When La2Zn2GeSn (space group P-6m2) is calculated with PBEsol, the calculated band gap is 0.00 eV.
We ran PBEsol on Ba₆MgZnSe₈ (space group R32) and found that its εs is 13.1.
When Mg₆ZnSn (space group Amm2) is calculated with r2SCAN+SOC, the V/N is 21.4 A^3/atom.
As measured, unstrained HgTe (F-43m) has a volume of 34.01 Å³/atom (diffraction). When zinc-blende mercury telluride (ε_biax = +2.4% in the (001) plane) is calculated with SOGGA, the V/N is 34.5 A^3/atom.
We ran PBEsol on La₂Bi (space group I4/mmm) and found that its ΔHf is -0.78 eV per atom.
We ran HSE06+D3 on TiSe₂I₂ (space group C2/m) and found that its mass per unit volume is 4.994 g/cm³, its average nearest-neighbor distance is 2.560 angstrom, its lattice parameter along the a axis is 7.118 angstrom, its cell parameter along the b axis is 12.21 angstrom, its lattice constant c is 7.552 angstrom and its β (conventional cell) is 111.4 degrees.
We ran GFN1-xTB (tight binding) on Ge₄Si₃C (space group Pm) (ε_biax = -3.6% in the (100) plane) (remark: doubtful: it relaxed to a cell whose proportions differ from the given one's by over 8%; without LO-TO splitting) and found that its highest-frequency Γ mode without LO–TO splitting is 666 cm-1.
When tetragonal lead titanate (space group P4mm) (+2% axial strain along [100] at fixed cross-section) is calculated with evGW0@r2SCAN, the calculated Eg (direct) is 4.066 eV.
We ran LDA on Na2YAuI5Br (space group P1) (remark: doubtful: it includes the strain energy of another functional's geometry) and found that its ΔHf is -1.37 eV per atom.
We ran r2SCAN+D3(BJ) on 1T-hafnium diselenide (space group P-3m1) (-0.8% uniaxial strain parallel to [11-20]) and found that its E_strained − E_unstrained is 0.652 meV atom⁻¹ and its tension-positive uniaxial stress is -0.993 GPa.
We ran PBEsol on ScInN₂ (space group P-4m2) and found that its Debye temperature from elastic constants is 394.5 K.
When NaGe2H3O5 (space group P1) is calculated with HSE06, the me* is 0.50 m_e.
We ran HSE06 on Zr₈Pt₂AgAu (space group I4/mmm) (ε_biax = -0.8% in the (100) plane) and found that its calculated band gap is 0.00 eV.
Experiment gives unstrained Co2FeAl (Fm-3m) a saturation moment per atom of 1.35 μB (polycrystal, 4.2 K, SQUID magnetometry). We ran HSE06 on Co₂FeAl (space group Fm-3m) (-0.75% uniaxial strain parallel to [111]) and found that its net magnetic moment μ is 1.26 μB per atom.
We ran SG4 on Cu₂SiS₃ (space group Cmc2₁) (-1% uniaxial strain parallel to [100]) and found that its E_strained − E_unstrained is 0.570 meV atom⁻¹ and its tension-positive uniaxial stress is -0.976 GPa.
We ran SevenNet-0 (machine-learned potential) on Ta₂Mo₃ (space group I4/mmm) and found that its wavenumber of the lowest-lying optical phonon at the Brillouin zone centre (negative if imaginary) is 76.47 cm-1.
We ran r2SCAN on ZnCdSn2P2As2 (space group C2) (+3% uniaxial strain along [001]) and found that its lattice parameter along the a axis is 8.381 angstrom, its cell parameter along the b axis is 11.61 angstrom, its lattice constant c is 6.037 angstrom, its mass per unit volume is 5.083 g/cm³, its average nearest-neighbor distance is 2.486 angstrom and its minimum distance from Sn to its nearest neighbors is 2.542 angstrom.
When HfPdZnSi₂ (space group I-4m2) is calculated with optB88-vdW, the ΔHf is -0.37 eV per atom.
We ran MACE-MPA-0 (machine-learned potential) on Ru₃Zn (space group P-6m2) and found that its VRH shear modulus G is 122.6 GPa, its E_VRH is 315.9 GPa, its c11 is 444.3 GPa, its c12 is 152.3 GPa, its c13 is 157.1 GPa and its c33 is 414.7 GPa.
When Li2ZnGeS4 (space group I-42m) is calculated with PBEsol, the wavenumber of the lowest-lying optical phonon at the Brillouin zone centre (negative if imaginary) is 103.9 cm-1, the ⟨ε∞⟩ is 5.202, the directionally averaged long-wavelength refractive index is 2.281 and the birefringence n∥ − n⊥ relative to the optic axis is -0.131.
When WC-type ruthenium monoboride (ε_biax = +2% in the (10-10) plane) is calculated with PET-OMAD-S (machine-learned potential), the V/N is 10.1 A^3/atom.
We ran r2SCAN on Ba₂LaAsO₆ (space group Fm-3m) (remark: doubtful: two programs disagree under PBEsol) and found that its wavenumber of the lowest-lying optical phonon at the Brillouin zone centre (negative if imaginary) is 69.85 cm-1, its mean κ_lat (T = 300 K) is 4.517 W/mK and its directionally averaged lattice thermal conductivity at room temperature without isotope scattering is 4.527 W/mK.
We ran PET-MAD-S 1.6 (machine-learned potential) on Cs₂PbCl₄Br₂ (space group I4/mmm) (in the unit cell of Cs₂GeCl₄Br₂) (remark: without LO-TO splitting) and found that its highest-frequency Γ mode without LO–TO splitting is 259 cm-1.
When Mn₂CoAl (space group F-43m) (ε_biax = -1.5% in the (110) plane) is calculated with r2SCAN+rVV10, the E_strained − E_unstrained is 6.272 meV atom⁻¹ and the average in-plane stress (σxx + σyy)/2 (tensile > 0) is -5.402 GPa.
We ran PBEsol on EuLiSF (space group P4/nmm) and found that its bulk modulus B0 is 57 GPa.
Experimentally, AuInTe2 (amorphous) has a refractive index of 3.8 (film, at 650 nm). We ran r2SCAN on AuInTe₂ (space group P1) (ε_biax = -0.8% in the (001) plane) (remark: doubtful) and found that its ⟨ε∞⟩ is 10.06 and its directionally averaged long-wavelength refractive index is 3.172.
We ran PBEsol on CaAg4P2 (space group Cmmm) (-0.8% biaxial strain in the (001) plane) (remark: without LO-TO splitting) and found that its highest-frequency Γ mode without LO–TO splitting is 407 cm-1.
We ran optB88-vdW on Si5C4Ge (space group I-4) (remark: doubtful: it includes the strain energy of another functional's geometry) and found that its ΔHf is 0.02 eV per atom.
We ran PBEsol on HfTiGa₂ (space group P4/mmm) and found that its electronic density of states near the Fermi level (within about 0.2 eV) is 0.653 states/eV per atom, its average band velocity magnitude at EF is 4.869 10⁵ m/s, its direction-averaged Drude plasma frequency is 5.409 eV, its in-plane Drude plasma frequency is 5.733 eV, its c-axis unscreened plasma energy is 4.694 eV and its directionally averaged resistivity–mean free path product is 9.282 10⁻¹⁶ Ω m².
When Al2HfO5 (space group C2/c) is calculated with SevenNet-0 (machine-learned potential), the wavenumber of the lowest-lying optical phonon at the Brillouin zone centre (negative if imaginary) is 99.33 cm-1.
When V₃Fe (space group Pm-3n) (ε_biax = -1.5% in the (001) plane) is calculated with r2SCAN+rVV10, the calculated band gap is 0.00 eV.
When NaFeS₃ (space group R-3) (ε_biax = +2% in the (0001) plane) is calculated with r2SCAN (remark: without LO-TO splitting), the highest-frequency Γ mode without LO–TO splitting is 399 cm-1.